* CsBr2Cl (P4/mmm): RPBE calculated smallest valence-to-conduction band gap at the same k-point 1.821 eV
* Sn2ZnCd3SSe5 (P3m1): HSE06 calculated smallest valence-to-conduction band gap at the same k-point 1.512 eV
* ordered Cd0.5Zn0.5S (Ima2): HSE06@PBE calculated smallest valence-to-conduction band gap at the same k-point 2.394 eV
* LaLuY2O6 (Pm), -1% uniaxial strain along [010]: PBEsol calculated smallest valence-to-conduction band gap at the same k-point 3.955 eV
* indium gallium aluminum phosphide InGaAlP3 (Imm2): GW (G0W0@PBE) calculated smallest valence-to-conduction band gap at the same k-point 2.278 eV
* orthorhombic calcium hydride, sheared by +2.25% between the [001] and [100] axes: PBEsol calculated smallest valence-to-conduction band gap at the same k-point 3.554 eV
* SiC (P63mc): MS2 calculated smallest valence-to-conduction band gap at the same k-point 3.411 eV [measured: SiC (cubic, F-43m): smallest direct gap 6.0 eV (300 K)]
* Mg3Zn3S5Se (P3m1), -2.25% uniaxial strain along [11-20]: LDA calculated smallest valence-to-conduction band gap at the same k-point 1.535 eV
* Zr2N2S (P63/mmc), at 1.5 GPa: PBEsol calculated smallest valence-to-conduction band gap at the same k-point 1.580 eV
* Ba2TiZrO6 (P4/mmm): HSE06+D3(BJ) calculated smallest valence-to-conduction band gap at the same k-point 3.843 eV
* GaTe, sheet, +1.5% biaxial strain in its plane: HSE06@PBE calculated smallest valence-to-conduction band gap at the same k-point 2.346 eV
* ordered GaSe0.5S0.5 (P3m1), -4.5% (0001) biaxial strain: HSE06@PBE calculated smallest valence-to-conduction band gap at the same k-point 2.957 eV
* HfZrO4 (I41/a): PBEsol calculated smallest valence-to-conduction band gap at the same k-point 4.243 eV
* alpha-magnesium antimonide, +1.6% strain applied along the [0001] axis: PBEsol0 calculated smallest valence-to-conduction band gap at the same k-point 2.413 eV
* Ag2In2SeS3 (C2): PBE0 calculated smallest valence-to-conduction band gap at the same k-point 1.985 eV
* bismuth scandate (BiScO3) (R3m): r2SCAN+rVV10 calculated smallest valence-to-conduction band gap at the same k-point 3.787 eV
* HfGeN2 (C2/m): r2SCAN calculated smallest valence-to-conduction band gap at the same k-point 1.467 eV
* BST50 (BaSrTi2O6) (R3m): HSE03 calculated smallest valence-to-conduction band gap at the same k-point 3.300 eV [measured: BaSrTi2O6 (alloy, Pm-3m): smallest direct gap 3.96 eV (film, optical transmittance)]
* ZnSiN2 (R3m), at 3 GPa: PBE+D3(BJ) calculated smallest valence-to-conduction band gap at the same k-point 0.768 eV
* AsNbS4 (I-4), with the lattice vectors of SbNbS4: B3LYP calculated smallest valence-to-conduction band gap at the same k-point 1.161 eV
* ordered Rb0.6Na0.4Br (I4/mmm), +1.5% (001) biaxial strain: RPBE calculated smallest valence-to-conduction band gap at the same k-point 3.922 eV
* Zr3Si5C8 (P3m1), +2% strain applied along the [0001] axis: r2SCAN calculated smallest valence-to-conduction band gap at the same k-point 1.024 eV
* hafnium germanate (HfGeO4) (Cmmm), +1.5% strain applied along the [010] axis: revPBE calculated smallest valence-to-conduction band gap at the same k-point 1.420 eV
* Cd3In2GeO8 (Cm): LDA calculated smallest valence-to-conduction band gap at the same k-point 0.553 eV
* tausonite (strontium titanate), at 4 GPa: GW (G0W0@PBE) calculated smallest valence-to-conduction band gap at the same k-point 3.642 eV [measured: SrTiO3 (cubic perovskite, Pm-3m) at ambient pressure: smallest direct gap 3.75 eV (Γ-Γ)]
* zirconium diselenide (ZrSe2) (P2_1/c): HSE06@PBE calculated smallest valence-to-conduction band gap at the same k-point 1.533 eV [measured: ZrSe2 (P-3m1): smallest direct gap 1.61 eV]
* yttrium indium gallium nitride Y6InGaN8 (C2/m), +1.6% strain applied along the [010] axis: LDA calculated smallest valence-to-conduction band gap at the same k-point 0.815 eV
* potassium sodium zinc fluoride KNaZn2F6 (Fm-3m), +1.5% strain applied along the [001] axis: LAK calculated smallest valence-to-conduction band gap at the same k-point 4.158 eV
* lithium tantalum niobium oxide Li2TaNbO6 (R-3), +0.5% strain applied along the [11-20] axis: HSE06@PBE calculated smallest valence-to-conduction band gap at the same k-point 4.916 eV
* BiTeCl (P63mc), +0.75% uniaxial strain along [0001]: r2SCAN+SOC calculated smallest valence-to-conduction band gap at the same k-point 0.795 eV [measured: BiTeCl (P63mc): band gap 0.77 eV (an absorption edge that doping may raise slightly, at 5 K, by infrared transmission, on thin flakes)]
* γ-TeO2 (P212121): PBE calculated smallest valence-to-conduction band gap at the same k-point 3.122 eV [measured: TeO2 (alpha-TeO2 (paratellurite), P41212): smallest direct gap 3.79 eV (powder, diffuse reflectance spectroscopy)]
* strontium calcium fluoride Sr2CaF6 (Immm), +3.6% (001) biaxial strain, out-of-plane dimension fixed: r2SCAN0 calculated smallest valence-to-conduction band gap at the same k-point 10.00 eV